DFT results

DFT (PBEsol) gives the (010) surface of URuB4 [Cmmm] (9.3 Å film) a work function φ of 3.2 eV.

HSE06 hybrid DFT predicts that a Ge2C(110) slab [I4_1/amd, #141] (7.4 Å film) (remark: doubtful: it includes the strain energy of another functional's geometry) has a γ_surf of 1.6 J/m^2.

DFT (PBEsol) predicts that the (10-10) surface of Ag5Cu [P-3m1] (12.3 Å film) has a work function φ of 4.4 eV.

DFT (PBEsol) gives TiVO4 [I4_1md, #109] a N(E) within ~0.4 eV of E_F of 0.333 states/eV per atom, a DOS spin polarization near E_F of 79.83 % and a largest local magnetic moment (spin contribution) of 0.786 Bohr magnetons.

r2SCAN meta-GGA predicts that a substitutional nitrogen impurity at the oxygen site (N_O) (next to 2 Zr) in Pb2ZrTiO6 (PZT 50/50) [Cm, #8] (1 in 18) has a calculated largest spacing between adjacent energy levels near the Fermi level of 1.552 eV and a calculated HOMO-LUMO gap of 0.770 eV.

DFT-LDA predicts that a thin film exposing the (101) face of Ti3TaMn2 (about 11 Å thick (on the ordered crystal's own axes)) has a N(E) within ~0.2 eV of E_F of 1.027 states/eV per atom, a DOS spin polarization near E_F of -7.13 % and a largest local magnetic moment (spin contribution) of 2.800 Bohr magnetons.

r²SCAN+rVV10 predicts that CuNi5Ag6Al4 [Fmm2, #42] (remark: doubtful: it includes the strain energy of another functional's geometry) has an E_form of 0.0 eV per atom.

r2SCAN meta-GGA predicts that Fe3Pt2Ni7 [P4/mmm, #123] has a lattice constant a of 3.624 Å and a c of 10.79 Å.

WC predicts that a MgHgBeS3(11-20) slab [P3m1, #156] (5.8 Å film) has an ionisation energy of 5.9 eV.

r2SCAN meta-GGA predicts that the (001) surface of TaPt2 [Pnma] (17.0 Å film) has a N(E) within ~0.2 eV of E_F of 0.480 states/eV per atom.

r2SCAN meta-GGA gives Sn substituting for Sb in chalcopyrite ZnGeSb2 [I-42d] (1 in 16) an energy of substitution of 0.5 eV.

r2SCAN meta-GGA predicts that Ga substituting for In (site 3 of 3) in Ca2In8Sn [Cmmm] (1 in 24) has a N(E) within ~0.4 eV of E_F of 0.459 states/eV per atom.

HSE06 hybrid DFT predicts that a thin film exposing the (110) face of MgSbSe2Br (about 11 Å thick (on the ordered crystal's own axes)) has a calculated direct band gap of 2.445 eV.

DFT (PBEsol) predicts that the (10-10) surface of MnAl5 [P-62m] (4.0 Å film) (remark: doubtful) has a γ_surf of 1.4 J/m^2.

HSE06 hybrid DFT predicts that a Sc3Pt4In(10-10) slab [R-3m, #166] (4.0 Å film) has a N(E) within ~0.2 eV of E_F of 0.431 states/eV per atom.

DFT-LDA predicts that Pb substituting for In in a sheet of InGaTe2 (1 in 9) (remark: doubtful) has a work function φ of 4.7 eV.

DFT (PBEsol) gives the (111) facet of Co (cobalt) [Fm-3m, #225] (6.0 Å film) (remark: doubtful) a magnetocrystalline anisotropy per atom (positive favours an easy axis over an easy plane) of 0.198 meV per atom and an areal magnetocrystalline anisotropy energy density of the film (easy axis positive) of 1.835 mJ/m².

HISS gives a LaRhAsF(100) slab [P4/nmm, #129] (12.0 Å film) (remark: doubtful: it includes the strain energy of another functional's geometry) a γ_surf of 1.0 J/m^2.

PBEsol+DMFT gives Zr3CoAl3Sn2 [P31m, #157] a highest long-lived on-site d-electron moment in the paramagnetic (PM) phase of 0.416 Bohr magnetons and a maximum instantaneous local moment of a d shell of 1.421 Bohr magnetons.

r²SCAN+D3(BJ)-ATM+SOC predicts that a D024 TiPt3(0001) slab [P6_3/mmc, #194] (4.5 Å film) has a work function φ of 5.4 eV. Experimentally, TiPt3 (Pm-3m) has a work function of 5.02 eV (single crystal, (111) face, ultraviolet photoelectron spectroscopy).

r2SCAN meta-GGA gives a substitutional iron impurity at the gold site (Fe_Au) in Ni3AuO [Pm-3m, #221] (1 in 7) a N(E) within ~0.4 eV of E_F of 0.853 states/eV per atom, a DOS spin polarization near E_F of -19.23 %, a net spin magnetization integrated over the cell of 5.841 Bohr magnetons and a largest local magnetic moment (spin contribution) of 3.421 Bohr magnetons.

SG4 predicts that CaIn6Ga [P4/mmm, #123] has a N(E) within ~0.4 eV of E_F of 0.448 states/eV per atom.

DFT-LDA predicts that substitutional potassium on the rubidium site in RbSn2Br5 [Fmmm] (1 in 4) (remark: doubtful: it includes the strain energy of another functional's geometry) has an energy of substitution of 0.1 eV.

r²SCAN+rVV10 predicts that a free-standing 2D crystal of FeGeOSe [Pca2_1, #29] (2 layers) (remark: not the ground state; doubtful: the cells may differ in a second way, such as a distortion that only some of them made, so their differences needn't come from the stated change) has a calculated E_g of 0.4 eV.

DFT (PBEsol) predicts that NiHfAs2 [Pnma] has a volume of 16 A^3/atom.

r2SCAN meta-GGA predicts that neutral germanium on the tin site (Ge_Sn) in SnSi3C2Ge2 [Fmm2, #42] (32-atom cell) has an average outward relaxation of the first-neighbor shell around the defect of -0.073 Å and a maximum host-atom displacement Δr_max of 0.354 Å.

SevenNet-l3i5 (machine-learned potential) gives CoCu2Al8 [C2/m] (remark: without LO-TO splitting) a highest-frequency Γ mode without LO–TO splitting of 402 1/cm.

HSE03 gives the (100) surface of Hf2TiCrN4 [I-4m2] (6.6 Å film) (remark: doubtful: it includes the strain energy of another functional's geometry) a γ_surf of 1.2 J/m^2.

HISS gives an AgCd2AlSe4(100) slab [I-42m, #121] (15.0 Å film) an ionisation energy of 6.9 eV.

r2SCAN meta-GGA gives a substitutional iron impurity at the manganese site (Fe_Mn) in ilmenite CoMnO3 (1 in 8) (remark: doubtful) a calculated HOMO-LUMO gap of 0.000 eV.

r2SCAN meta-GGA gives the (010) surface of Na2ZnPH [P21/m] (9.9 Å film) an ionisation energy of 4.2 eV.

vdW-DF predicts that CaAu2Ge2 [I4/mmm, #139] has a N(E) within ~0.4 eV of E_F of 0.311 states/eV per atom.